First-principles data

formula; symmetry; case; functional; remark; result; experiment
Hf₃Sb; P6₃/mmc; (0001) slab, 7.7 Å thin film; PET-MAD-S 1.6 (machine-learned potential); -; E_surf 1.57 J m-2; -
WMo3S8; P-6m2; O substituting for S (site 1 of 4), 1 in 24; PBE0; -; "theoretical largest energy gap near the Fermi level 1.929 eV; theoretical E_LUMO − E_HOMO 1.929 eV"; -
TaMgN₂; P4/mmm; (110) slab, 10.9 Å thin film; r²SCAN; -; density of electronic states g(E) within roughly 0.2 eV on either side of the Fermi level 0.165 states/eV per atom; -
GaNaTe₂; I4/mcm; -; PET-OMat-S (machine-learned potential); -; volume 29.6 Å^3/atom; -
Zn2PBr; R3m; sheet, 4 layers; PBE+D3(BJ); -; "average nearest-neighbor distance ⟨dNN⟩ 2.363 Å; thickness t measured between outermost atomic centres 24.03 Å; average layer-to-layer distance 6.798 Å"; -
Zr2CN; P4/mmm; (110) surface, 6.9 Å film; PBE; doubtful: it includes the strain energy of another functional's geometry; E_surf 1.43 J m-2; -
CoAgSrAs₂; P4/nmm; -; PET-OMat-S (machine-learned potential); -; "isotropic shear modulus μ (Hill approximation) 37.61 GPa; Young's modulus (Voigt–Reuss–Hill average) 97.33 GPa; elastic stiffness constant C11 126.5 GPa; elastic stiffness constant C12 49.75 GPa; elastic stiffness constant C13 57.15 GPa; elastic stiffness constant C33 127.9 GPa"; -
Si2CGe; R3m; As substituting for Ge, 1 in 7; SevenNet-l3i5 (machine-learned potential); doubtful: it relaxed to a cell whose proportions differ from the given one's by over 8%; substitution energy -0.23 eV; -
SnGeSb₄Te₈; C2/m; -; HSE06@PBE; doubtful: the step to a band edge, which was taken from another method's bands, may not hold here; theoretical minimum direct band gap 0.278 eV; -
Sn₂CuAu; Pnnm; -; PBE+D3; -; density of electronic states g(E) within roughly 0.2 eV on either side of the Fermi level 0.328 states/eV per atom; -
Cd3ZnCl8; C2/m; -; PBE+D3(BJ); -; volume 24.3 Å^3/atom; -
Au₄Cr; I4/m; (110) slab, 13.8 Å thin film; PBE; -; electron work function 4.91 eV; -
sudburyite (PdSb); P6₃/mmc; (101̄0) slab, 10.5 Å thin film; LDA; -; electron work function 4.79 eV; -
Cu3Au-type Ni₃Mn; -; -; PBEsol; -; "density of electronic states g(E) within roughly 0.4 eV on either side of the Fermi level 1.031 states/eV per atom; spin polarisation in the vicinity of the Fermi level 11.76 %; maximum site-projected spin moment 3.004 μB"; ordered moment 3.5 μB (for Mn, neutron diffraction)
ordered WSe₁.₅Te₀.₅; P2₁/m; two-dimensional (2D) nanosheet, layer count 2; PET-MAD-S 1.6+D3(BJ) (machine-learned potential); -; energy of cleavage 0.42 J m-2; -
TiTa2Si6; C222; (001) surface, 19.8 Å film; WC; doubtful: it includes the strain energy of another functional's geometry; E_surf 2.69 J m-2; -
fluorite-type CuAl₂; -; Fe_Cu, 1 of 8 replaced; PBEsol; -; "density of electronic states g(E) within roughly 0.4 eV on either side of the Fermi level 0.368 states/eV per atom; spin polarisation in the vicinity of the Fermi level -8.59 %; total spin magnetic moment of the cell 1.143 μB; maximum site-projected spin moment 0.957 μB"; -
rock-salt ZrC; Fm-3m; (110) surface, 11.6 Å film; PW91; -; electron work function 3.46 eV; ZrC (Fm-3m): work function 3.8 eV
LaYSiGeO₇; P1; -; PBE; doubtful; directional harmonic mean hole mass ⟨1/mh*⟩⁻¹ 2.859 m₀; -
NiMgK₂F₆; P4/mmm; -; r2SCAN+rVV10; -; magnetic moment 0.20 Bohr magnetons per atom; -
SrSbBr; Fdd2; (100) slab, 6.2 Å thin film; PBEsol; doubtful: the cells may differ in a second way, such as a distortion that only some of them made, so their differences needn't come from the stated change; ionization energy 4.20 eV; -
Ta₂O₅; Cm; Taᵢ[0], Ta-rich limit, 42-atom supercell; r2SCAN+rVV10; doubtful: it includes the strain energy of another functional's geometry; formation energy E_f 2.18 eV; -
ordered YTe₀.₅Se₀.₅; R3̄m; V_Te[0], vs. pure elements, 28 atoms/cell; PBEsol; -; formation energy E_f 3.46 eV; -
PtZnO2; P4/nmm; sheet, 3 layers; rev-vdW-DF2; -; energy of cleavage 0.49 J m-2; -